Al3In4NSb6 (R3m) by MGGAC => DOS near EF (about ±0.4 eV) 0.088 states/eV per atom
ordered Ta0.5Nb0.5Te2 (R3m) by rVV10 => second-order elastic constant C33 46.99 GPa, second-order elastic constant C44 16.45 GPa, polycrystalline Poisson's ratio ν (Hill average) 0.245
As2S2Se (Immm) by DFT-LDA => lowest ω_opt(Γ) (< 0 if imaginary) -151.7 cm-1
MgZnSSe (P2/m), at 3 GPa by DFT (PBEsol) => cell volume per atom 17.3 Å^3/atom
Ni9Co2Cr (P4/mmm) by DFT (PBEsol) => lowest ω_opt(Γ) (< 0 if imaginary) 118.9 cm-1
Mn2BaF6 (P-31m) by HLE17 => maximum local spin moment 4.708 μB
AgHfSi2 (P4/nmm) by DFT-LDA => theoretical energy band gap 0.00 eV
Co2Nb (P6_3/mmc), (0001)-plane biaxial strain: +1.6% by r2SCAN meta-GGA => DOS near EF (about ±0.4 eV) 1.283 states/eV per atom, spin polarization around the Fermi energy -13.67 %, maximum local spin moment 1.677 μB
SnCsI2Br (Pmmm) by DFT (PBEsol) => harmonic mean of the directional hole effective masses 0.278 m0
Ge4Si5C3 (Pm) by r2SCAN meta-GGA => lattice constant a 6.193 angstrom, unit cell dimension b 3.583 angstrom, length of lattice vector c 8.685 angstrom, ρ 4.025 g cm⁻³, mean nearest-neighbor separation 2.047 angstrom, cell angle beta (conventional cell) 90.10 degrees
WNiSr2O6 (I4/m), uniaxial strain ε = -2% along [001] by HSEsol => magnetic moment per atom 0.20 μB per atom
GeTiO3 (P4mm), external pressure of 8 GPa by OFR2 => theoretical energy band gap 1.58 eV
AsTaO4 (P-4m2) by mBJ (remark: doubtful) => me* 1.11 m0
MgTi4N5 (Immm) by PET-MAD-S 1.6 (machine-learned potential) => polycrystalline shear modulus in the Voigt-Reuss-Hill approximation 177.7 GPa, isotropic Young's modulus in the Voigt–Reuss–Hill (VRH) scheme 430.5 GPa, polycrystalline Poisson's ratio ν (Hill average) 0.211, aggregate compressional wave velocity VP 9.893 km s⁻¹, transverse acoustic velocity vT in polycrystalline form 5.985 km s⁻¹, ΘD (elastic) 927.8 K
CuRh4Sc5 (P4/mmm) by r2SCAN meta-GGA (remark: doubtful: it includes the strain energy of another functional's geometry) => formation energy -0.92 eV per atom
Ga3Y (Pm-3m) by r2SCAN+SOC => DOS near EF (about ±0.4 eV) 0.370 states/eV per atom
orthorhombic MoF6, uniaxial strain ε = +0.75% along [001] by HSE06+D3(BJ) => theoretical energy band gap 5.78 eV
C14H8Fe2N6O4S4 (P-1), external pressure of 6 GPa by HSE06+D3 => lattice constant a 7.304 angstrom, unit cell dimension b 7.948 angstrom, length of lattice vector c 8.010 angstrom, ρ 2.399 g cm⁻³, mean nearest-neighbor separation 1.255 angstrom, shortest bond length from Fe to its first coordination sphere 1.733 angstrom [measured: C14H8Fe2N6O4S4 (P-1): a = 7.395, b = 8.274, c = 9.153 Å (single crystal, 273 K, single-crystal X-ray diffraction, on the paper's own axes)]
ZnCdMg2Te4 (I-42m), (001)-plane biaxial strain: -1% by HSE06 hybrid DFT => cell volume per atom 32.6 Å^3/atom
Pd3ScIn2 (P4/mmm) by DFT (PBEsol) (remark: without LO-TO splitting) => highest phonon wavenumber at q = 0 (without LO–TO splitting) 246 cm-1
PbZrSr2O6 (C2/m) by SevenNet-0 (machine-learned potential) => cell volume per atom 14.9 Å^3/atom
Sn3InPt4La2 (P-4m2) by PET-MAD-S 1.6 (machine-learned potential) => cell volume per atom 22.7 Å^3/atom
ordered Ge0.5Sn0.5O2 (C2) by DFT (PBEsol) => formation energy -1.51 eV per atom
CuAl2-type Sn2Fe, +4.5% shear, axes [100] and [001] by DFT (PBEsol) => mean nearest-neighbor separation 2.678 angstrom, shortest bond length from Sn to its first coordination sphere 2.703 angstrom, maximum first-shell Sn–neighbour separation r_max 3.446 angstrom